{"compound": "Pd7Al", "space_group": "Fm-3m", "method": "DFT (PBE)", "formation energy from the elements [eV per atom]": -0.3}
{"compound": "La(OH)3·5H2O", "space_group": "Cm", "system": "compare: mixture", "method": "PBE against the same mixture", "E(compound) − E(competing-phase mixture) in DFT-PBE [meV/atom]": 0.0}
{"compound": "tetragonal N2RbTa", "space_group": "I-42d, No. 122", "method": "DFT (PBE)", "V/N [A^3/atom]": 20}
{"compound": "monoclinic Br4Cl3Mo2Rb", "space_group": "P2/c, No. 13", "method": "r2SCAN+rVV10", "max. atomic moment [Bohr magnetons]": 1.68, "magnetisation μ_0M [T]": 0.00}
{"compound": "hexagonal AsMnNa", "space_group": "P-62m, No. 189", "method": "DFT (r2SCAN)", "max. atomic moment [Bohr magnetons]": 4.12, "magnetisation μ_0M [T]": 0.00, "ferromagnetic stabilization energy relative to the lowest competing magnetic order [meV per magnetic atom]": -177, "experimental value": "AsMnNa (P4/nmm): ordered moment = 4.01 μB (for Mn, at 14 K, by neutron diffraction)"}
{"compound": "tetragonal Cr2O6Tc", "space_group": "P4_2/mnm, No. 136", "method": "r2SCAN+rVV10", "V/N [A^3/atom]": 10}
{"compound": "tetragonal Ag2Au8Gd5In5", "space_group": "I4/mmm, No. 139", "method": "DFT (r2SCAN)", "magnetic moment [μ_B/atom]": 1.1}
{"compound": "trigonal Al3BO6", "space_group": "P31m, No. 157", "method": "hybrid DFT (HSE06)", "theoretical minimum direct band gap [eV]": 8.09}
{"compound": "tetragonal EuTaO4 (europium orthotantalate)", "space_group": "I4_1/amd, No. 141", "method": "DFT (r2SCAN)", "remark": "the magnetic order is undecided", "max. atomic moment [Bohr magnetons]": 5.93, "magnetisation μ_0M [T]": 0.77, "ferromagnetic stabilization energy relative to the lowest competing magnetic order [meV per magnetic atom]": 0.2}
{"compound": "monoclinic Bi2O5Sn", "space_group": "C2/c, No. 15", "method": "DFT (r2SCAN)", "theoretical energy band gap [eV]": 1.3}
{"compound": "trigonal Ba2Cl6Ra", "space_group": "P-3m1, No. 164", "method": "r2SCAN+rVV10", "ρ_calc [g/cm³]": 3.97, "signed distance to the hull of all other phases (positive above) [meV/atom]": 17, "cohesive energy (E_coh) [eV per atom]": 4.55}
{"compound": "Bi2InS4Cl", "space_group": "C2/m", "method": "r2SCAN+rVV10", "ρ_calc [g/cm³]": 6.23, "signed distance to the hull of all other phases (positive above) [meV/atom]": -17, "cohesive energy (E_coh) [eV per atom]": 3.39}
{"compound": "tetragonal Al2GaNi3", "space_group": "P4/mmm, No. 123", "method": "DFT (r2SCAN)", "theoretical energy band gap [eV]": 0.0}
{"compound": "TlSrI3", "space_group": "Cmcm", "method": "HSEsol", "magnetic moment [μ_B/atom]": 0.0}
{"compound": "rhombohedral AgCs2H", "space_group": "R-3m, No. 166", "method": "hybrid DFT (HSE06)", "theoretical energy band gap [eV]": 1.5}
{"compound": "triclinic BrCl7P2", "space_group": "P1, No. 1", "method": "r2SCAN+D4", "ρ_calc [g/cm³]": 2.11, "signed distance to the hull of all other phases (positive above) [meV/atom]": 48}